DFT results

PtPdSi in F4̄3m | r²SCAN | lowest ω_opt(Γ) (< 0 if imaginary): 176.5 cm⁻¹
Sb₂Te₃ in Immm | PBE+D3(BJ) | ρ: 6.813 g/cm³ | mean NN distance: 3.080 Å | lattice parameter along the a axis: 4.354 Å | unit-cell parameter b: 6.253 Å | c-axis length: 22.43 Å | minimum pair distance r_min around Sb sites: 3.038 Å [experiment: Sb2Te3 (R-3m): density = 6.5 g/cm³ (300 K)]
Tl₃AsS₃ in R3m, +6.75% shear strain between [0001] and [11-20] | B3LYP | theoretical E_g^dir: 1.845 eV
SnGa2O4 in Ama2 | HSE06@PBE | theoretical electronic band gap: 4.06 eV
rutile SnO2 in P42/mnm | PBE | cell volume per atom: 12.7 Å3/atom [experiment: volume = 11.92 Å³/atom (diffraction)]
CoAg₄ in P1̄ | PBEsol | cell volume per atom: 15.5 Å3/atom
wurtzite AlP in P6₃mc, -3.6% biaxial strain in the (11-20) plane, other dimensions held | GW (G₀W₀@LDA) | theoretical E_g^dir: 3.192 eV [experiment: unstrained AlP (F-43m): smallest direct gap = 3.6 eV (298 K, at zone centre)]
La₂Ru₆InSi₃ in Pmm2, +1.5% uniaxial strain along [001] | PBEsol | lattice parameter along the a axis: 3.698 Å | unit-cell parameter b: 5.557 Å | c-axis length: 10.18 Å | ρ: 8.601 g/cm³ | mean NN distance: 2.567 Å | shortest center-to-vertex distance in the La coordination polyhedron: 3.157 Å
rocksalt HfC in Fm3̄m, +2% biaxial strain in the (001) plane, other dimensions held | PET-OMAD-S (machine-learned potential) (remark: without LO-TO splitting) | maximum zone-center phonon frequency (no LO-TO splitting): 403 cm⁻¹
B2 MgAg, at 12 GPa | SCAN | cell volume per atom: 15.6 Å3/atom [experiment: MgAg (Pm-3m) at ambient pressure: volume = 18.16 Å³/atom (diffraction)]
Bi₆Te₅Se in P3m1, -2% biaxial strain in the (0001) plane | LDA (remark: doubtful: the k-points may have missed a band edge, or a crossing of bands) | theoretical electronic band gap: 0.21 eV
Sc2AlN3 in Immm, +3% biaxial strain in the (001) plane | r²SCAN | lowest ω_opt(Γ) (< 0 if imaginary): -191.6 cm⁻¹
SnGe₂Si₃N₈ in Pm, -2% uniaxial strain along [001] | PET-OMat-S (machine-learned potential) | E(ε) − E(0): 3.367 meV/atom | uniaxial stress σ (positive in tension): -4.272 GPa
GeBiSbTe₄, free-standing 2D crystal, +0.5% biaxial strain in its plane | revPBE (remark: doubtful) | ionization potential (IP): 5.19 eV
ZrS₂ in P2₁/c, +0.75% uniaxial strain along [001] | PBEsol | reciprocal of the direction-averaged inverse hole effective mass: 0.428 m0 | E(ε) − E(0): 0.191 meV/atom | uniaxial stress σ (positive in tension): 0.482 GPa
GeScInSe4 in I-4m2 | PBEsol | electronic DOS in a window of about ±0.2 eV centered on the Fermi energy: 0.219 states/eV per atom
Cd2Zn3SeTe4 in R3m | PBEsol | electron effective mass: 0.07 m0
Zn₄GeSi₃N₈ in P4̄ | vdW-DF-C09 | reciprocal of the direction-averaged inverse hole effective mass: 1.273 m0
NbSi₇C₈ in P3m1 | PBEsol (remark: doubtful: it includes the strain energy of another functional's geometry) | E_f: -0.14 eV/atom
K₂Na₂OI₂ in I4/mmm | SevenNet-l3i5 (machine-learned potential) | stiffness matrix element C44: 5.26 GPa | Poisson's ratio from the Hill-averaged bulk and shear moduli: 0.317 | longitudinal sound speed in the polycrystalline material: 3.025 km s⁻¹ | polycrystalline transverse sound velocity: 1.566 km s⁻¹ | Debye temperature Θ_D from the average sound velocity: 163.7 K
wurtzite GaSb | revPBE | stiffness matrix element C44: 24.05 GPa | Poisson's ratio from the Hill-averaged bulk and shear moduli: 0.226 | Vickers hardness (empirical model): 4.237 GPa | longitudinal sound speed in the polycrystalline material: 3.954 km s⁻¹ | polycrystalline transverse sound velocity: 2.352 km s⁻¹ | Debye temperature Θ_D from the average sound velocity: 245.9 K [experiment: GaSb (F-43m): longitudinal speed of sound = 4.26 km/s (298 K), transverse speed of sound = 2.52 km/s; GaSb (sphalerite, F-43m): Knoop hardness = 4.48 GPa (varies by 0.27 GPa with indenter orientation), Debye temperature = 267 K (298 K); GaSb (zincblende, F-43m): Poisson's ratio = 0.31]
Mo₃Ru₃Co in R3m, +3% biaxial strain in the (0001) plane | PBEsol | electronic DOS in a window of about ±0.2 eV centered on the Fermi energy: 1.178 states/eV per atom | degree of spin polarisation around E_F: -13.07 % | largest local spin magnetic moment μ_spin: 0.917 μB | E(ε) − E(0): 39.19 meV/atom | avg. in-plane stress (+ = tension): 13.96 GPa
wurtzite InSb in P6₃mc | SCAN | cell volume per atom: 34.7 Å3/atom [experiment: InSb (F-43m): volume = 33.85 Å³/atom (diffraction)]
MgSiO₃ in Pnma | PBE | theoretical E_g^dir: 5.559 eV [experiment: MgSiO3 (enstatite, Pbca): band gap = 8.8 eV (300 K, normal-incidence specular reflectance)]